Within PBEsol+DMFT, a neutral O-site vacancy (V(O)) (site 3 of 3) in double perovskite La2NiPtO6 (40 atoms per supercell) is found to have a maximum PM-phase persistent d-shell moment of 1.827 μB and an instantaneous d-shell moment (maximum over sites) of 1.885 μB. Within MACE-MPA-0 (machine-learned potential), tetragonal AgInSn2 (#123) is found to have a bulk modulus B of 42 GPa. delafossite silver indium oxide was studied in r2SCAN, where its V/N equals 14.8 Å3/atom. In experiments on it, the volume is 14.63 Å³/atom (diffraction). the (10-10) hexagonal CaMgCu surface (#189) (slab thickness = 19.5 Å) was studied in r²SCAN+D3(BJ)-ATM (remark: doubtful), where its DOS near EF (about ±0.2 eV) equals 0.550 states/eV per atom. A neutral Ge vacancy (site 1 of 2) in Sn5C3Ge2 (P3m1) (30-atom cell, from the pure elements) was studied in optB88-vdW (remark: doubtful: it includes the strain energy of another functional's geometry), where its defect formation energy equals -1.67 eV. The (100) surface of BaAu2GaAl (I-4m2) (6.7 Å film) was studied in HSE06, where its DOS near EF (about ±0.2 eV) equals 0.424 states/eV per atom. A substitutional Gd impurity at the Ta site (Gd(Ta)) (site 2 of 2) in 4Hb-tantalum disulfide (25% Gd-doped) was studied in HSEsol (remark: doubtful: the cells may be in different spin or electronic states, so their differences needn't come from the stated change), where its total spin magnetic moment of the cell equals 6.431 μB. Within PET-OMat-S (machine-learned potential), cubic Mn4Fe7RhSi4 (#215) is found to have a Debye temperature from elastic constants of 578.3 K. Within HISS, trigonal ordered In0.5Al0.5Sb0.5As0.5 (#156) is found to have a computed electronic band gap of 0.91 eV. the (11-20) hexagonal NaGaSi surface (#194) (slab thickness = 8.2 Å) was studied in HSE06, where its computed electronic band gap equals 0.76 eV. A substitutional Nb impurity at the Si site (Nb(Si)) in beta-silicon nitride (4.17% Nb-doped) was studied in r²SCANh, where its computed maximum bandgap in the neighbourhood of the Fermi energy equals 2.056 eV, its computed gap between the highest occupied and lowest unoccupied levels equals 1.775 eV and its total spin magnetic moment of the cell equals 1 μB. Experimentally, undoped Si3N4 (amorphous) has a band gap of 5.0 eV (approximate value). the (010) orthorhombic VNiSi surface (#62) (slab thickness = 5.3 Å) was studied in BEEF-vdW (remark: doubtful), where its DOS near EF (about ±0.2 eV) equals 0.936 states/eV per atom, its spin polarization ratio near the Fermi energy equals 14.72 % and its highest spin moment of any atom equals 1.307 μB. the (110) tetragonal Ta8Sn surface (#139) (slab thickness = 20.8 Å) was studied in HSE12s (remark: doubtful: it includes the strain energy of another functional's geometry), where its surface energy σ equals 3.14 J/m2. Within OFR2, Ta substituting for Mo in Sr2MoAlO6 (Fm-3m) (1 in 4) is found to have a DOS near EF (about ±0.4 eV) of 0.260 states/eV per atom, a spin polarization ratio near the Fermi energy of 74.57 %, a total spin magnetic moment of the cell of 3 μB and a highest spin moment of any atom of 0.805 μB. Within HLE16, orthorhombic SbN2F5 (#71) is found to have a computed maximum bandgap in the neighbourhood of the Fermi energy of 3.870 eV and a computed gap between the highest occupied and lowest unoccupied levels of 3.870 eV. Within vdW-DF3-opt1, a neutral Ge antisite on the Pt site (Ge(Pt)) in cubic IrPtGe (#216) (24 atoms per supercell) is found to have a DOS near EF (about ±0.4 eV) of 0.300 states/eV per atom.